First-principles data

compound & space group & system & theory & calculated smallest direct gap [eV] & lab value \\
\hline
rhombohedral AgZn3SbO6 & R-3c & - & r2SCAN meta-GGA & 0.891 & - \\
orthorhombic ordered AlP0.75As0.25 & Amm2 & -1.2% uniaxial strain along [010] & r2SCAN meta-GGA & 1.806 & - \\
YLuAl2O6 & P-3m1 & +2% biaxial strain in the (0001) plane & DFT (PBE) & 3.876 & - \\
monoclinic ZrSi5N8 & Pm & on the lattice of TiSi5N8 & GLLB-SC & 5.044 & - \\
orthorhombic yttrium monoaluminate (YAlO3) & Imma & -2.25% uniaxial strain along [100], other dimensions held & GLLB-SC & 7.734 & - \\
monoclinic Mg2SnGeO6 & Cm & +1.6% biaxial strain in the (100) plane, other dimensions held & DFT (PBEsol) & 0.437 & - \\
CuAu-ordered GaAs0.5P0.5 & P-4m2 & - & r2SCAN meta-GGA & 1.548 & GaAs0.5P0.5 (alloy, F-43m): smallest direct gap 2.04 eV (polycrystal, 1e+17 carriers per cm³, 300 K, electroreflectance) \\
CaCd2P2 & P-3m1 & at 3 GPa & DFT (PBEsol) & 1.028 & CaCd2P2 (P-3m1) at ambient pressure: band gap 1.58 eV (powder, photoluminescence) \\